DFT results

Experiment gives LiAlSi2O6 (C2/c) a = 9.465, b = 8.393, c = 5.219 Å (single crystal, single-crystal XRD at ambient pressure, on the paper's own axes).
Q: What does RPBE give for α-LiAlSi2O6?
A: The cell length a is 9.741 angstrom, the lattice parameter b is 8.562 angstrom, the unit-cell edge length c is 5.316 angstrom and the unit-cell angle β is 110.89 deg.

When FeTiO3 (R-3) is measured, a = 5.088, c = 14.093 Å (ilmenite).
Task: estimate the r²SCAN+D4 result for ilmenite iron(II) titanate [R-3].
Answer: cell length a 5.084 angstrom and unit-cell edge length c 13.729 angstrom

Q: What does BLYP give for Ce3Ga3Ge2O10S3 [P-62c]?
A: The cell length a is 10.366 angstrom and the unit-cell edge length c is 7.555 angstrom.

Experimentally, La2MgTiO6 (P21/c) has a = 5.564 Å (powder XRD, on the paper's own axes).
Q: What does r²SCAN give for La2MgTiO6 [P21/c]?
A: The cell length a is 5.556 angstrom, the lattice parameter b is 5.584 angstrom and the unit-cell edge length c is 9.620 angstrom.

Experimentally, WSe2 (P63/mmc) has a = 3.28 Å.
Task: estimate the r²SCAN+D3 result for 2H-tungsten diselenide.
Answer: cell length a 3.297 angstrom and unit-cell edge length c 13.076 angstrom

Measurements on NiTa2O6 (P42/mnm) find a = 4.7, c = 9.1 Å (trirutile).
Task: estimate the DFT-LDA result for trirutile-type nickel tantalate.
Answer: cell length a 4.678 angstrom and unit-cell edge length c 8.921 angstrom

Experimentally, HoCoO3 (Pnma) has a = 5.416, b = 7.375, c = 5.144 Å (diffraction, on the paper's own axes).
Task: estimate the rev-vdW-DF2 result for HoCoO3 [Pnma].
Answer: cell length a 5.470 angstrom, lattice parameter b 7.327 angstrom and unit-cell edge length c 5.081 angstrom

As measured, CuAs2O4 (P42/mbc) has a = 8.55 Å (trippkeite).
Task: estimate the DFT-LDA result for CuAs2O4 (copper(II) metaarsenite) [P4_2/mbc].
Answer: cell length a 8.430 angstrom and unit-cell edge length c 5.506 angstrom

Experimentally, TlSbS2 (P-1) has a = 6.123, b = 6.293, c = 11.838 Å (on the paper's own axes).
Q: What does vdW-DF2 give for weissbergite (TlSbS2) [P-1] (remark: it relaxed far from the starting structure)?
A: The cell length a is 6.448 angstrom, the lattice parameter b is 7.250 angstrom, the unit-cell edge length c is 12.414 angstrom, the lattice angle α is 106.79 deg, the unit-cell angle β is 95.44 deg and the lattice angle γ is 109.42 deg.

When Bi1 Er1 O9 W2 (Pnma) is measured, a = 32.112, b = 5.64, c = 3.958 Å (293 K, diffraction, on the paper's own axes).
Q: What does BEEF-vdW give for Bi1 Er1 O9 W2 [Pnma]?
A: The cell length a is 32.383 angstrom, the lattice parameter b is 5.707 angstrom and the unit-cell edge length c is 3.997 angstrom.

Experiment gives DyVO4 (I41/amd) a = 7.135, c = 6.288 Å (diffraction).
Q: What does RPBE give for zircon dysprosium vanadate?
A: The cell length a is 7.274 angstrom and the unit-cell edge length c is 6.356 angstrom.

Experimentally, Fe7C3 (Pnma) has a = 4.537, b = 6.892, c = 11.913 Å (diffraction, on the paper's own axes).
Q: What does LAK give for o-Fe7C3 [Pnma]?
A: The cell length a is 4.526 angstrom, the lattice parameter b is 7.010 angstrom and the unit-cell edge length c is 12.163 angstrom.

As measured, Eu1 P2 Zn2 (P-3m1) has a = 4.078, c = 6.983 Å (15 K, powder XRD).
Q: What does r²SCAN+D3 give for Eu1 P2 Zn2 [P-3m1]?
A: The cell length a is 4.033 angstrom and the unit-cell edge length c is 6.833 angstrom.

Experimentally, CaMgSi2O6 (C2/c) has a = 9.747, b = 8.932, c = 5.249 Å (powder XRD, on the paper's own axes).
Task: estimate the rev-vdW-DF2 result for clinopyroxene calcium magnesium metasilicate.
Answer: cell length a 9.800 angstrom, lattice parameter b 8.917 angstrom, unit-cell edge length c 5.276 angstrom and unit-cell angle β 105.69 deg

In experiments on InP (F-43m), a = 5.869 Å (zincblende, table headed low temperature).
Q: What does revTPSS give for ZB indium phosphide?
A: The cell length a is 5.909 angstrom.

Q: What does optB86b-vdW give for inverse spinel magnesium ferrite [Imma]?
A: The cell length a is 5.868 angstrom, the lattice parameter b is 5.962 angstrom and the unit-cell edge length c is 8.287 angstrom.